DFT results

formula & space group & system & method & remark & result & lab value \\
\hline
CaSi2O5 & No. 55 & - & r2SCAN & - & volume 10 Å³ per atom & CaSi2O5 (C2/c): volume = 10.00 Å³/atom (diffraction) \\
BiInS2 & No. 11 & - & HSE06 & without spin-orbit coupling & calculated band gap 0.2 eV & - \\
MgCd2Se3 & No. 44 & - & r2SCAN & - & calculated least direct gap 1.69 eV & - \\
HgZn3Te4 & Pmn21 & - & r2SCAN's bands fitted to HSE06's (with spin-orbit coupling) & - & band gap of the bands used, in HSE06 with spin-orbit coupling 1.37 eV & - \\
NdZnGa3 & No. 119 & (103)-oriented surface & r2SCAN & - & surface energy 0.9 J/m² & - \\
ZnInAsTe & No. 160 & - & DD-r2SCANH with spin-orbit coupling & - & calculated band gap 0.9 eV & - \\
cadmium tetraphosphide (CdP4) & No. 14 & - & HSE06 & - & lattice thermal conductivity along a at 300 K by the Boltzmann equation in HSE06 0.62 W/(m K); lattice thermal conductivity along b at 300 K by the Boltzmann equation in HSE06 1.44 W/(m K); lattice thermal conductivity along c at 300 K by the Boltzmann equation in HSE06 1.16 W/(m K); free path beyond which half of the heat is carried at 300 K by the Boltzmann equation in HSE06 2.6 nm; mean lattice thermal conductivity with one isotope of each element at 300 K by the Boltzmann equation in HSE06 1.08 W/(m K); share of the heat-carrying phonons' scattering that is by four-phonon collisions at 300 K by the Boltzmann equation in HSE06 24.5 % & - \\
Sc2SeS2 & No. 164 & - & HSE06+D3 & - & magnetic moment 0.0 μB per atom & - \\
LiTl3Mo2O8 & No. 186 & - & Boltzmann equation in r2SCAN & - & mean width of the phonons, as a share of their frequency, in r2SCAN at 300 K 29.7 % & - \\
SrYScO4 & No. 62 & - & r2SCAN+rVV10 & - & volume 13 Å³ per atom & - \\
K2SnSb & No. 57 & wavelength: 633, thickness: 10 & r2SCAN & - & least plasma energy over polarisations 0.46 eV; ratio of the second-greatest to the greatest of the three principal plasma energies 0.13; width of the clear window above the lowest plasmon 0.00 eV; reflectance at 633 nm 35 %; plasmonic quality −ε1/ε2 at 633 nm 0.00; lightness L* 68 & - \\
LiAuO2 & No. 98 & - & r2SCAN & - & formation energy -1.0 eV per atom & - \\
Ta3Sn & No. 223 & - & linear response in PBEsol, with spin-orbit coupling & - & electron-phonon coupling λ, with spin-orbit coupling 2.13 & - \\
Be2GeSiAs4 & I-4 & - & AMSET without the carriers' screening of phonons (r2SCAN's bands fitted to HSE06's, with spin-orbit coupling) & - & mobility of holes at 600 K by AMSET 206 cm²/(V s); peak power factor with holes at 600 K by AMSET 45.5 μW/(cm K²); Seebeck coefficient with 10¹⁹ holes per cm³ at 600 K by AMSET 366 μV/K; peak figure of merit with holes at 600 K for an assumed lattice 1.28; mobility of holes at 600 K by AMSET along the second-best axis 210 cm²/(V s); rate at which polar phonons scatter holes in the pure crystal at 600 K 17.0 per ps & - \\
Ca4GaSi3 & Pmm2 & - & r2SCAN+rVV10 & - & bulk modulus 54 GPa & - \\
CsCuSe2 & No. 14 & - & HSE06 & - & calculated band gap 1.4 eV & - \\
BaPdIn2 & No. 63 & - & r2SCAN+rVV10 & - & magnetic moment 0.0 μB per atom & - \\
Sc2Si & No. 62 & - & optB86b-vdW & - & density 3.40 g/cm³; energy above competing phases 54 meV/atom; states at Fermi level 0.56 per eV per atom & - \\
InAlN2 & No. 33 & - & r2SCAN & - & shear modulus 90 GPa; Young's modulus 230 GPa & - \\
PbSi3O8 & No. 154 & - & r2SCAN, averaged at 300 K, over all directions & - & mean hole mass 6.83 mₑ & - \\
gallium dichloride (GaCl2) & No. 52 & - & a calculation of effective masses (r2SCAN on HSE06's structure, without spin-orbit coupling) & - & density-of-states mass of the electrons 2.55 mₑ; density-of-states mass of the holes 15.28 mₑ; mean hole mass 11.39 mₑ; electrons' least distance to the next band, among the states near their edge 0.00 eV; electron mass in the lightest direction 1.54 mₑ; electron mass in the heaviest direction 2.18 mₑ & - \\
chalcopyrite CuGaTe2 & I-42d & - & r2SCANh & - & volume 27 Å³ per atom & - \\
Sr3Pd2Au3 & No. 63 & wavelength: 633, thickness: 10 & PBEsol & - & least plasma energy over polarisations 2.64 eV; ratio of the second-greatest to the greatest of the three principal plasma energies 0.85; reflectance at 633 nm 47 %; plasmonic quality −ε1/ε2 at 633 nm 0.09; lightness L* 73; redness a* -1 & - \\
Zr5Ga4 & No. 193 & - & r2SCAN+rVV10 & - & volume 19 Å³ per atom & - \\